Calculated properties

[HSE06+D3(BJ)] Sc2SnSi3O11 (P1): calculated E_g (direct) = 5.451 eV, harmonic average of the effective mass of holes over crystal directions = 5.026 m0, shear modulus (VRH average) = 30.09 GPa, Young's modulus (Voigt–Reuss–Hill average) = 74.83 GPa, Poisson's ratio (Voigt–Reuss–Hill average) = 0.243
[mBJ] SbNO (P-4): calculated E_g (direct) = 2.527 eV
[HISS] Sn3S5Se (P3m1): calculated E_g (direct) = 0.901 eV
[QSGW] SrMg2TeO6 (R-3), P = 10 GPa: calculated E_g (direct) = 8.034 eV
[HSE06+D3] Ta2W2O11 (R-3m): calculated E_g (direct) = 4.293 eV
[r2SCANh] gamma-Sr2GeSe4, -2.25% (001) biaxial strain: calculated E_g (direct) = 2.613 eV; vs measured: unstrained Sr2GeSe4 (Ama2): band gap = 2.0 eV (optical)
[HISS] PbCdTe2 (P3m1): calculated E_g (direct) = 1.680 eV
[QSGW] TiOsTe (F-43m): calculated E_g (direct) = 1.096 eV